According to r²SCAN+SOC, ZrSc5Ru8In2 (space group P2/m) has a density of states within about 0.4 eV of the Fermi level of 0.749 states/eV per atom.
According to r2SCAN, CsK2TlCl4 (space group P2/m, no. 10) (+1.5% equibiaxial strain in (010)) has a longest distance from K to its first shell of neighbours of 3.275 Å and a strain normal to the (010) plane of -1.347 %.
At the r2SCAN level, MoPt3 (space group Pm-3m, no. 221) shows a magnetic moment of 0.53 μB/atom.
According to PBEsol, Zn3Al2S5Se (space group R3, no. 146) (+1% equibiaxial strain in (0001)) has an onset of strong absorption (10 per μm) of 3.457 eV, a reflectance at 589 nm of 21.26 %, a refractive index at 589 nm of 2.711, an extinction coefficient at 589 nm of 0.001, a refractive index at 193 nm of 2.438 and an extinction coefficient at 193 nm of 2.054.
At the r2SCAN level, CaY2Au2AgIn3 (space group Imm2, no. 44) shows a density of states within about 0.4 eV of the Fermi level of 0.412 states/eV per atom and an energy relative to the Amm2 order of -3.067 meV/atom.
According to rev-vdW-DF2, ScICl (space group P1, no. 1) (Cm atomic arrangement) has a volume of 28.3 Å³/atom.
According to HSE06, cadmium zirconate (space group R-3, no. 148) has a density of 6.303 g/cm³, a mean distance to the nearest neighbour of 2.085 Å, a lattice constant a of 5.542 Å, a lattice constant c of 14.96 Å and a mean distance from the Cd site to its 6 nearest neighbours of 2.351 Å.
In the lab, MgV2O4 (I41/amd) at ambient pressure shows an ordered moment of 0.7 μB (for V, neutron diffraction). According to N12, MgV2O4 (space group I41/amd) (at 2.5 GPa) has a largest spin moment on one atom of 1.519 μB.
In experiments on Bi2S3 (Pnma), the smallest direct gap is 1.7 eV (electrodeposited film). According to CAM-B3LYP, bismuth trisulfide (space group Pccn, no. 56) has a theoretical smallest direct gap of 5.060 eV.
At the LDA level, Ni2AuCuIn8 (space group P422, no. 89) ([001]–[110] shear strain: +0.75%) shows a theoretical band gap of 0.00 eV.
At the LDA level, Cu3Sn4GeO8 (space group Pm, no. 6) (at a pressure of 3 GPa) shows a magnetic moment of 0.06 μB/atom.
At the MS0 level, indium monobromide (space group Pm-3m, no. 221) shows a hole mass (harmonic mean over directions) of 0.287 m_e.